DFT results

| Crystal | Symmetry | Case | Theory | Remark | Result | measured |
|---|---|---|---|---|---|---|
| Ir<sub>8</sub>Ni | I4/mmm | +1.5% axial strain along [100] at fixed cross-section | DFT-HSE06 | - | density of electronic states g(E) within roughly 0.2 eV on either side of the Fermi level 0.869 states/eV per atom; elastic strain energy 6.127 meV/atom; σ (uniaxial, tension positive) 9.260 GPa | - |
| Ga<sub>4</sub>SiC<sub>4</sub> | P6<sub>3</sub>mc | (0001) plane strained biaxially by +1.5%, remaining dimensions unchanged | DFT-PBEsol | doubtful: two programs disagree under PBEsol | elastic strain energy 7.374 meV/atom | - |
| Fe<sub>3</sub>CoSi<sub>4</sub> | R3 | (0001)-plane biaxial strain: +2.4% | OFR2 | - | density of electronic states g(E) within roughly 0.2 eV on either side of the Fermi level 0.569 states/eV per atom; spin polarization near E<sub>F</sub> -51.93 %; largest atomic spin magnetic moment 0.995 Bohr magnetons | - |
| CoNiAuAgSn<sub>4</sub> | Cm | - | DFT-r2SCAN | - | formation enthalpy -0.04 eV atom⁻¹ | - |
| Pd<sub>3</sub>In | Pm-3m | uniaxial strain ∥ [111]: +1.6% | PBEsol+DMFT | - | largest paramagnetic-state d-shell local moment at long times 0.031 Bohr magnetons; maximum instantaneous local moment of a d shell 0.672 Bohr magnetons; quasiparticle mass enhancement factor m*/m<sub>b</sub> 1.055 | - |
| Sn | Cmcm | - | DFT-r2SCAN | doubtful: it relaxed to a cell whose proportions differ from the given one's by over 8% | V/N 28.4 Å³/atom | Sn (I41/amd): volume = 27.06 Å³/atom (298 K, diffraction) |
| Rb<sub>2</sub>CuNiCl<sub>6</sub> | P-3m1 | - | DFT-PBEsol | doubtful | V/N 23.5 Å³/atom | - |
| β-BBO (BaB<sub>2</sub>O<sub>4</sub>) | - | - | DFT-PBEsol | - | static k value 8.2 | static permittivity = 6.7 (single crystal, in the basal plane, low frequency) |